First-principles data

PBEsol run on SbB3O6 (space group No. 5) (remark: without LO-TO splitting) finished: top zone-centre optical mode = 1461 cm-1
r²SCAN run on MgScGaSnN4 (space group No. 6) finished: bulk modulus = 147 GPa
PBEsol run on Nd2NiO4 (space group No. 69), at 5 GPa finished: DOS within ~0.4 eV of EF = 1.433 states/eV per atom, largest local magnetic moment (spin contribution) = 2.903 μ_B; vs expt.: Nd2NiO4 (low-temperature tetragonal (LTT) Ruddlesden-Popper, P42/ncm) at ambient pressure: ordered moment = 3.2 μB (powder, for Nd, 1.5 K, earlier experiment)
r²SCAN run on ZrFe6Ge6 (space group No. 191) finished: average volume per atom = 13.9 Å^3/atom; vs expt.: volume = 13.59 Å³/atom (diffraction)
LDA run on Cu2In3 (space group C2/m), at 7.5 GPa finished: DOS within ~0.2 eV of EF = 0.326 states/eV per atom
PET-MAD-S 1.6 (machine-learned potential) run on Ru3Rh (space group No. 221), +3% biaxial strain in the (110) plane (remark: without LO-TO splitting) finished: top zone-centre optical mode = 199 cm-1
HSE06@PBE run on ordered GeS0.25Se0.75 (space group No. 26), -3% uniaxial strain along [100], other dimensions held finished: theoretical band-gap energy = 0.97 eV; vs expt.: GeS0.25Se0.75 (alloy, Pnma): band gap = 1.27 eV (nanostructure, diffuse reflectance)
PET-OMat-S (machine-learned potential) run on Cu6Cr2O8BrCl (space group No. 99) (remark: without LO-TO splitting) finished: top zone-centre optical mode = 586 cm-1
r²SCAN run on ordered AlP0.75As0.25 (space group No. 8), -2.4% uniaxial strain along [010] finished: hole effective mass (harmonic mean over directions) = 0.341 m₀, energy relative to the unstrained structure = 5.256 meV atom⁻¹, applied uniaxial stress (σ > 0 for tension) = -3.356 GPa
AM05 run on Li2Au (space group No. 140) finished: DOS within ~0.2 eV of EF = 0.291 states/eV per atom
MACE-MPA-0 (machine-learned potential) run on CsCl-type NiSi finished: bulk modulus = 168 GPa; vs expt.: NiSi (Pnma): bulk modulus = 165 GPa (powder, 300 K, synchrotron X-ray diffraction in a diamond anvil cell)
r²SCAN run on ThAs (space group No. 221) (remark: without LO-TO splitting) finished: top zone-centre optical mode = 133 cm-1
PBE run on Sr2PtTeO6 (space group I4/m) finished: a = 5.760 angstrom, cell length c = 8.370 angstrom, D_calc = 7.103 g/cm^3, mean nearest-neighbour (NN) spacing = 2.186 angstrom, minimum first-shell distance around Pt = 2.068 angstrom, distance from platinum to the furthest atom in its first coordination sphere = 2.090 angstrom
PBE run on Al3PAsSb (space group Imm2) finished: formation energy per atom = -0.38 eV per atom
PBE run on RuV2NbO8 (space group No. 8), +0.75% uniaxial strain along [001] finished: magnetic moment = 0.09 μB per atom
PBE run on TaWCSi (space group No. 160) finished: average volume per atom = 13.7 Å^3/atom
PBEsol0 run on InGaSe2 (space group Pmn21) finished: theoretical band-gap energy = 1.91 eV
PBEsol run on MgCd2O3 (space group No. 44) finished: formation energy per atom = -1.61 eV per atom
LDA run on Be2AsI (space group P3m1) finished: bulk modulus = 39 GPa
PBE run on BaPbSn2O6 (space group No. 121), +1.5% biaxial strain in the (001) plane finished: electron effective mass = 0.48 m₀
PBEsol run on Ga3Al3As5Sb (space group No. 156), +2% biaxial strain in the (0001) plane, other dimensions held finished: minimum optical phonon frequency ω_min at the Γ point (imaginary modes negative) = 37.37 cm-1
MACE-MPA-0 (machine-learned potential) run on Au2PdSn2Sb (space group No. 115) finished: average volume per atom = 23.8 Å^3/atom
SevenNet-l3i5 (machine-learned potential) run on PdCoPt3Ni3 (space group No. 115) finished: minimum optical phonon frequency ω_min at the Γ point (imaginary modes negative) = 90.54 cm-1
r²SCAN run on AlSb (space group F-43m) (remark: doubtful: the k-points may have missed a band edge, or a crossing of bands) finished: electron effective mass = 0.34 m₀; vs expt.: electron mass = 0.3 m_e (approximate)